Calculated properties

| formula | case | functional | work function φ [eV] | measured |
|---|---|---|---|---|
| Td-WSe2 | sheet, 1 ML | rev-vdW-DF2 | 5.05 | WSe2 (P63/mmc): work function = 3.95 eV (monolayer, film, UPS) |